First-principles data

With r2SCAN, we obtain for monoclinic Sc4In3N7 [C2/m] a calculated band gap Eg of 1.77 eV.
Calculations on tetragonal PtZnSeTe [P4/mmm] with r2SCAN yield a calculated band gap Eg of 0.00 eV.
With PBE, we obtain for hexagonal Ta4MnS8 [P63/mmc] (ε_biax = +2.4% in the (0001) plane) (remark: doubtful) an average DOS within approximately ±0.4 eV of the Fermi level of 0.360 states/eV per atom and a spin polarization around the Fermi energy of 20.57 %.
With PBE, we obtain for monoclinic Au4Ag [C2/m] an average DOS within approximately ±0.2 eV of the Fermi level of 0.276 states/eV per atom.
With LDA, we obtain for γ-ZrH (at 12 GPa) (remark: without LO-TO splitting) an ω_max(Γ) of 1524 cm⁻¹.
Calculations on hexagonal VS2 [P63mc] (lattice parameters set to SnS2 values) with rev-vdW-DF2 yield an average DOS within approximately ±0.2 eV of the Fermi level of 1.223 states/eV per atom, a spin polarization around the Fermi energy of 89.73 % and a maximum local spin moment of 1.267 μ_B.
Calculations on rhombohedral InFe3O6 [R3] with PBEsol (remark: doubtful) yield an electron band mass of 3.50 m_0.
With PET-MAD-S 1.6 (machine-learned potential), we obtain for tetragonal ZrTi2N3 [I4/mmm] (ε_biax = +1% in the (001) plane) a lowest zone-center optical phonon frequency (negative if imaginary) of 160.7 cm⁻¹.
With MACE-MPA-0 (machine-learned potential), we obtain for orthorhombic Ba2CaZr3O9 [Cmmm] a mean atomic volume of 15.1 A^3/atom.
Calculations on trigonal TaW2SnSe3S5 [P3m1] with PBE+D3(BJ) yield a mean atomic volume of 19.8 A^3/atom.
With PBE, we obtain for orthorhombic ordered NiGe0.5Si0.5 [Pmc21] (ε_biax = +0.5% in the (010) plane) an a of 3.427 Å, a lattice constant b of 5.721 Å, a unit-cell edge length c of 5.325 Å, a mass per unit volume of 6.938 g/cc, a ⟨dNN⟩ of 2.322 Å and a shortest Si nearest-neighbour distance of 2.294 Å.
Calculations on orthorhombic WB (-1.5% axial strain in the [001] direction) with PBE yield a calculated band gap Eg of 0.00 eV. Experiment gives unstrained WB (β, orthorhombic Bf CrB-type, Cmcm) a band gap of 0 eV (metallic, no gap).
With PBEsol, we obtain for Zn5Sb [R32] a mean atomic volume of 18.5 A^3/atom.
Calculations on rhombohedral BeGeAs2 [R3m] with LDA yield a heat of formation of -0.08 eV per atom.
With GFN1-xTB (tight binding), we obtain for tetragonal CoNi4Si10 [I4/m] (ε_biax = +2% in the (001) plane) a strain-induced change in total energy of 1.436 meV atom⁻¹ and an average in-plane stress (tensile positive) of 1.002 GPa.
Calculations on Fe3Si [Fm-3m] with r2SCAN (remark: doubtful) yield a mean atomic volume of 11.1 A^3/atom. As measured, it has a volume of 11.24 Å³/atom (diffraction).
Calculations on orthorhombic WVC2 [Pmm2] (ε_biax = -1.5% in the (100) plane) with revPBE yield a mean atomic volume of 9.8 A^3/atom.
Calculations on MgCd2SeTe2 [Cm] (+3% uniaxial strain along [010], other dimensions held) with PBEsol (remark: doubtful) yield a total (electronic + ionic) dielectric constant of 10.6.
Calculations on monoclinic HfZr4V2N7 [Cm] (ε_biax = -2% in the (001) plane) with PET-MAD-S 1.6 (machine-learned potential) yield a strain-induced change in total energy of 13.00 meV atom⁻¹ and an average in-plane stress (tensile positive) of -9.347 GPa.
Calculations on trigonal ordered Mg0.25Cd0.5Zn0.25S [P3m1] with MACE-MPA-0+D3(BJ) (machine-learned potential) yield a heat of formation of -0.91 eV per atom.
With EAM (force field), we obtain for tetragonal Fe4Co3Ni [I4/mmm] (ε_biax = -2.4% in the (100) plane) a mean atomic volume of 11.1 A^3/atom.
With HSEsol, we obtain for a sheet of PtZrSnSe6 (on the lattice of HfZrSnSe6) a conduction band minimum below the vacuum level of 5.01 eV.
Calculations on WCrO4 [Cmmm] with r2SCAN yield a maximum local spin moment of 2.990 μ_B.
Calculations on SnSi5C3Ge3 [P3m1] with SevenNet-0 (machine-learned potential) (remark: doubtful: it relaxed to a cell whose proportions differ from the given one's by over 8%) yield a heat of formation of 0.29 eV per atom.